Simulation summary

6H-SiC, indium dopant on a silicon site (In_Si) (site 3 of 3), site fraction 1/24 / PBE / lattice constant a 3.111 Å / lattice constant c 15.33 Å / mean distance from the doped site to its 4 nearest neighbours 2.133 Å / change in volume per atom 2.066 %
NaCl-type CdS / LDA / lattice constant a 5.340 Å [experiment: a = 5.464 Å (powder)]
trigonal Hf2ZrC3 in P-3m1 / PBEsol / lattice constant a 3.276 Å / lattice constant c 8.024 Å / density 10.78 g/cm³ / mean distance to the nearest neighbour 2.314 Å / shortest distance between two atoms 2.311 Å
monoclinic Y6Sc6In3SiN14 in Cm / PBEsol / lattice constant a 5.825 Å / lattice constant b 10.09 Å / lattice constant c 13.64 Å
rhombohedral Ga4C in R-3m / PBE / lattice constant a 7.669 Å / lattice constant c 17.53 Å / density 4.868 g/cm³ / mean distance to the nearest neighbour 2.087 Å / mean distance from Ga to its nearest neighbour 2.276 Å
monoclinic Ga3P2As in Cm, mercury dopant on a gallium site (Hg_Ga) (site 6 of 6), 8.33% Hg substitution / PBE / lattice constant a 13.17 Å / lattice constant b 3.944 Å / lattice constant c 11.31 Å / mean distance from the doped site to its 4 nearest neighbours 2.536 Å / change in volume per atom 1.569 %
monoclinic GeSi2O6 in C2 / PBE / lattice constant a 8.806 Å / lattice constant b 4.999 Å / lattice constant c 5.573 Å / β of the conventional cell 90.66 °
anatase HfO2 in I41/amd / PBE / lattice constant a 4.030 Å / lattice constant c 10.62 Å / density 8.108 g/cm³ / mean distance to the nearest neighbour 2.078 Å / shortest distance between two atoms 2.078 Å [experiment: HfO2 (tetragonal, P42/nmc): density 10010 kg/m³]